Cu<sub>4</sub>Ga<sub>2</sub>ScZr [P-6m2, No. 187], (11-20) face, t<sub>film</sub> = 6.2 Å by BEEF-vdW (remark: doubtful: it includes the strain energy of another functional's geometry) -> surface energy γ 1.50 J m⁻²
BaIrGa2 [R-3m] by r²SCAN -> density of electronic states g(E) within roughly 0.2 eV on either side of the Fermi level 0.645 states/eV per atom, average electron speed at the Fermi level 5.278 10⁵ m/s
CuSb<sub>2</sub>Yb [P4/nmm, No. 129], (101) face, t<sub>film</sub> = 11.7 Å by r2SCAN+D4 -> density of electronic states g(E) within roughly 0.2 eV on either side of the Fermi level 0.411 states/eV per atom
Au<sub>2</sub>InZn<sub>2</sub> [I4/mmm, No. 139], substitutional Ge on the In site, 1 out of 5 by PET-OMAD-S (machine-learned potential) -> energy of substitution 0.58 eV
O<sub>2</sub>Ru [C2/m, No. 12], (110) face, t<sub>film</sub> = 9.0 Å by HSE06 -> computed bandgap energy 0.00 eV; vs lab value: bulk O2Ru (phase not stated): band gap = 0 eV (metallic, no gap)
Hf6C3N2O [C2/m], (100) surface, 20.5 Å film by PBEsol -> surface energy γ 2.12 J m⁻²
CaO<sub>4</sub>Sc<sub>2</sub> [I4<sub>1</sub>/amd, No. 141], substitutional P on the O site, 1 out of 16 by vdW-DF-cx -> computed maximum bandgap in the neighbourhood of the Fermi energy 1.582 eV, computed energy of the lowest unoccupied state relative to the highest occupied state 0.000 eV
La4PtSeS2 [P2/m], Br substituting for S (site 1 of 2), 1 in 8 by r²SCAN -> cell parameter a 7.420 angstrom, cell length b 4.183 angstrom, unit-cell edge length c 7.485 angstrom, average distance from the dopant site to its 6 nearest neighbors 3.075 angstrom, ΔV<sub>atom</sub>/V<sub>atom</sub> 0.695 %
Cu<sub>4</sub>Si<sub>2</sub>Ti<sub>3</sub> [P-62m, No. 189], neutral Ti-on-Cu antisite defect (12-fold site), 27 atoms per supercell, pure elements as reference by PBEsol -> formation enthalpy 0.65 eV
Co<sub>5</sub>Ir<sub>3</sub> [I4/mmm, No. 139], neutral Ir-on-Co antisite defect (next to 6 Co and 6 Ir), supercell of 32 atoms, under iridium-rich conditions by PBEsol -> formation enthalpy 0.17 eV
AuNiTaTi [P4mm, No. 99] by PBEsol -> cell volume per atom 15.1 A^3/atom
CoPdPt<sub>2</sub> [R-3m, No. 166], (11-20) face, t<sub>film</sub> = 6.8 Å by HSE12 -> density of electronic states g(E) within roughly 0.2 eV on either side of the Fermi level 0.258 states/eV per atom, near-E<sub>F</sub> spin polarization -18.30 %, maximum site-projected spin moment 2.549 Bohr magnetons
As<sub>3</sub>CuO<sub>8</sub> [C2/m, No. 12], substitutional Ni on the Cu site, 1 out of 4 by PBEsol (remark: doubtful: the moment doesn't fit the electron count, so bands are partly filled on this k-mesh) -> total spin magnetic moment of the cell 2.852 Bohr magnetons, maximum site-projected spin moment 1.497 Bohr magnetons
MoS<sub>2</sub>Te<sub>2</sub>Zr [Cm, No. 8], substitutional Ta on the Zr site, x_Ta = 25% by BEEF-vdW -> density of electronic states g(E) within roughly 0.4 eV on either side of the Fermi level 0.630 states/eV per atom
B2 RuV [Pm-3m, No. 221] by optB88-vdW+SOC -> density of electronic states g(E) within roughly 0.4 eV on either side of the Fermi level 1.650 states/eV per atom
NiPtSi<sub>3</sub>V [I2<sub>1</sub>2<sub>1</sub>2<sub>1</sub>, No. 24] by PET-OMat-S (machine-learned potential) -> G<sub>Hill</sub> 46.66 GPa, VRH Young's modulus 127.3 GPa, highest phonon frequency at q = 0 for the cell used in the calculation 380.1 cm-1, energy relative to the composition-weighted average of VNi<sub>2</sub>Si<sub>3</sub> and VPt<sub>2</sub>Si<sub>3</sub> in their P-4m2 forms 8.279 meV/atom, ν<sub>H</sub> 0.365, v<sub>L</sub> (polycrystal) 5.508 km/s
Ca3InGa [Cmcm], (001) surface, 5.3 Å film by HSEsol -> computed bandgap energy 0.00 eV
Ce<sub>2</sub>In<sub>2</sub>La [Imm2, No. 44] by PBEsol -> D<sub>calc</sub> 7.538 g/cm³, average nearest-neighbor distance 2.944 angstrom, cell parameter a 4.670 angstrom, cell length b 7.374 angstrom, unit-cell edge length c 8.301 angstrom, mean La–neighbor distance (9 nearest neighbors) 3.445 angstrom
AsN<sub>4</sub>O<sub>4</sub>Sb<sub>3</sub> [P1, No. 1] by PBEsol -> cell volume per atom 18.7 A^3/atom
C<sub>7</sub>Mo<sub>3</sub>W<sub>4</sub> [P-6m2, No. 187] by HSE06 -> density of electronic states g(E) within roughly 0.4 eV on either side of the Fermi level 0.129 states/eV per atom, G<sub>Hill</sub> 297.9 GPa, VRH Young's modulus 719.6 GPa, elastic stiffness c11 739.9 GPa, elastic stiffness c12 259.9 GPa, elastic stiffness c13 172.5 GPa
In<sub>2</sub>S<sub>3</sub> [Cmc2<sub>1</sub>, No. 36] by r2SCAN+D3(BJ) -> cell volume per atom 23.8 A^3/atom; vs lab value: In2S3 (R-3c): volume = 21.83 Å³/atom (diffraction)
CuGaO<sub>4</sub>Pd [Imma, No. 74], substitutional Co on the Pd site, 1 out of 4 by HSE06 -> computed maximum bandgap in the neighbourhood of the Fermi energy 0.336 eV, computed energy of the lowest unoccupied state relative to the highest occupied state 0.336 eV, total spin magnetic moment of the cell 1 Bohr magnetons, maximum site-projected spin moment 0.471 Bohr magnetons
Cu<sub>4</sub>Ni<sub>4</sub>Pt [I4/mmm, No. 139], (100) face, t<sub>film</sub> = 7.6 Å by PBEsol (remark: doubtful) -> magnetic moment per atom 0.25 μB/atom
AgCaPdSi<sub>2</sub>, (100) film, thickness ~10 Å, Cd replacing the outermost Ag atoms by PBEsol -> average nearest-neighbor distance 2.551 angstrom, thickness between the outermost atoms 9.208 angstrom, nearest-neighbour distance from a substitution site to the rest of the slab 2.580 angstrom
La<sub>3</sub>NPSb [P2<sub>1</sub>/m, No. 11], (001) face, t<sub>film</sub> = 9.2 Å by r²SCAN -> average nearest-neighbor distance 2.629 angstrom, slab thickness between the outermost nuclei 6.484 angstrom, smallest interatomic separation 2.168 angstrom
Co<sub>5</sub>Cu<sub>4</sub>Ni [P3m1, No. 156] by r²SCAN -> density of electronic states g(E) within roughly 0.4 eV on either side of the Fermi level 0.707 states/eV per atom, near-E<sub>F</sub> spin polarization -60.44 %, maximum site-projected spin moment 1.915 Bohr magnetons
Cu<sub>2</sub>Sn<sub>3</sub> [R-3c, No. 167], (0001) face, t<sub>film</sub> = 5.2 Å by BEEF-vdW (remark: doubtful: it includes the strain energy of another functional's geometry) -> surface energy γ 0.63 J m⁻²
Co<sub>8</sub>Rh [I4/mmm, No. 139] by SevenNet-0 (machine-learned potential) -> cell volume per atom 11.2 A^3/atom
ordered Mg<sub>0.2</sub>Hg<sub>0.6</sub>Zn<sub>0.2</sub>Te [Cm, No. 8] by HSE06 -> computed maximum bandgap in the neighbourhood of the Fermi energy 0.580 eV, computed energy of the lowest unoccupied state relative to the highest occupied state 0.580 eV
LaMg<sub>2</sub>Ni<sub>9</sub> [R-3m, No. 166], neutral Ni vacancy (site 2 of 3), supercell size: 36 atoms by r²SCAN -> density of electronic states g(E) within roughly 0.4 eV on either side of the Fermi level 0.901 states/eV per atom, near-E<sub>F</sub> spin polarization -43.33 %, total spin magnetic moment of the cell 8.792 Bohr magnetons, maximum site-projected spin moment 0.484 Bohr magnetons
Rb4KNaSb2 [P-6m2], Sn substituting for Sb (next to 3 K and 8 Rb), 1 in 8 by r²SCAN (remark: doubtful: the moment doesn't fit the electron count, so bands are partly filled on this k-mesh) -> total spin magnetic moment of the cell 1.201 Bohr magnetons, maximum site-projected spin moment 0.334 Bohr magnetons
AsBiK<sub>2</sub>Mg<sub>2</sub> [P4mm, No. 99] by DD-RSH-CAM -> computed bandgap energy 1.37 eV